Simulation summary

We ran DFT-PBEsol on Hf2VPtSi4 (Pm) (+2% uniaxial strain along [100], other dimensions held) and found that its theoretical bandgap energy is 0.00 eV. When BaBiFS2 (P4/nmm) is calculated with PBE+D3(BJ), the theoretical bandgap energy is 0.88 eV. We ran HSE06@PBE on ordered Ga0.25Al0.75N (Cc) and found that its theoretical bandgap energy is 4.88 eV. Measurements on Ga0.25Al0.75N (alloy, wurtzite, P63mc) find a band gap of 5.25 eV (film, 300 K, deep-UV photoluminescence). We ran mBJ on CdGeHfO6Zn (R3) (under biaxial strain of +1.5% in the (0001) plane) and found that its theoretical bandgap energy is 4.15 eV. We ran HSE06@PBE on a 2D slab of Bi3S2Sb3SeTe6 (biaxially strained in plane by +1.6%) and found that its theoretical bandgap energy is 1.23 eV. When Pb3SeTe4Zn2 (C2/m) (uniaxial strain ∥ [100]: +1.6%) is calculated with mBJ, the theoretical bandgap energy is 0.81 eV. When Pb2Si3Ge5 (I-4m2) is calculated with DFT-r2SCAN, the theoretical bandgap energy is 0.00 eV. When ordered Mg2Zr0.5Ti0.5O4 (C2/m) (uniaxial strain ∥ [001]: +1.5%) is calculated with WC, the theoretical bandgap energy is 3.00 eV. When AlGaN3Sc (Imm2) (under biaxial strain of -1% in the (001) plane) is calculated with DFT (LDA), the theoretical bandgap energy is 1.46 eV. When AlGaInSb3 (Imm2) is calculated with HSE06@PBE, the theoretical bandgap energy is 0.84 eV. When Ge3Si3N8 (C2) (+2% biaxial strain in the (010) plane, other dimensions held) is calculated with PBE0@PBE, the theoretical bandgap energy is 4.73 eV. We ran HSE06@PBE on I2Li4Se2Sr (P4/mmm) ([001]–[100] shear strain: +4.5%) and found that its theoretical bandgap energy is 3.08 eV. We ran DFT-PBEsol on ordered Hf0.25Zr0.25Ti0.5S2 (P422) (remark: doubtful: the gap is so narrow that the bands may be crossed or inverted) and found that its theoretical bandgap energy is 0.03 eV. We ran DFT (LDA) on TlSe-type TlInS2 (I4/mcm) and found that its theoretical bandgap energy is 0.72 eV. In experiments on TlInS2 (layered, C2/c), the band gap is 2.28 eV (fundamental absorption edge). We ran DFT-PBE on ordered Na0.5Li0.5NbO3 (R3) and found that its theoretical bandgap energy is 4.05 eV. We ran HSE06@PBE on M'-yttrium tantalate and found that its theoretical bandgap energy is 5.93 eV. Measurements on it find a band gap of 5.1 eV (powder, absorption edge and luminescence excitation). We ran DFT-HSE06 on PbSSeZn (P3m1) and found that its theoretical bandgap energy is 1.25 eV. We ran DFT-PBE on zinc blende aluminum nitride (under biaxial strain of +1.6% in the (110) plane) and found that its theoretical bandgap energy is 3.16 eV. Measurements on unstrained AlN (zincblende, F-43m) find a band gap of 5.34 eV. We ran WC on ordered Ge0.5Si0.5O2 (Cmmm) and found that its theoretical bandgap energy is 3.12 eV. We ran DFT-r2SCAN on LaRh3 (R-3m) (under an applied pressure of 12 GPa) and found that its theoretical bandgap energy is 0.00 eV. Experiment gives LaRh3 (phase not stated) at ambient pressure a band gap of 0 eV (a metal, no gap). When ordered Cd0.5Zn0.5Te (P3m1) (uniaxial strain ∥ [1-100]: +1.6%) is calculated with HSE06@PBE, the theoretical bandgap energy is 1.51 eV. We ran DFT (LDA) on 2H-aluminum phosphide and found that its theoretical bandgap energy is 1.77 eV. In experiments on AlP (F-43m), the band gap is 2.5 eV (300 K). When ordered Al0.5Ga0.5As (P3m1) (same cell size and shape as AlGaP2) is calculated with HSE06@PBE, the theoretical bandgap energy is 1.89 eV. We ran HSE06@PBE on chalcopyrite magnesium silicon nitride (I-42d) and found that its theoretical bandgap energy is 4.78 eV. When MgSiN2 (wurtzite-type superstructure, orthorhombic, Pna21) is measured, the band gap is 5.6 eV (powder, X-ray absorption and emission spectroscopy).